DFT (r2SCAN) run on wurtzite ZnTe (P63mc) finished: mean atomic volume = 28.6 A^3/atom [expt.: volume = 27.59 Å³/atom (diffraction)]